Calculated properties

formula  symmetry  theory  remark  result  experimental value
InTe (indium monotelluride)  Pnnm, No. 58  DFT-PBEsol  doubtful  GH 16.46 GPa; Young's modulus E in the Hill approximation 42.04 GPa; Poisson's ratio (Hill) 0.277; longitudinal acoustic velocity (polycrystalline average) 2.820 km s⁻¹; vt (polycrystal) 1.566 km s⁻¹; Debye temperature derived from elastic moduli 167.1 K  InTe (I4/mcm): Debye temperature = 169 K (single crystal, calorimetric, T^3 term of the specific heat)
ZrSiC2  P3m1, No. 156  SevenNet-0 (machine-learned potential)  -  GH 57.38 GPa; Young's modulus E in the Hill approximation 156.5 GPa; single-crystal elastic constant C11 292.0 GPa; single-crystal elastic constant C12 133.2 GPa; single-crystal elastic constant C13 137.0 GPa; single-crystal elastic constant C33 322.5 GPa  -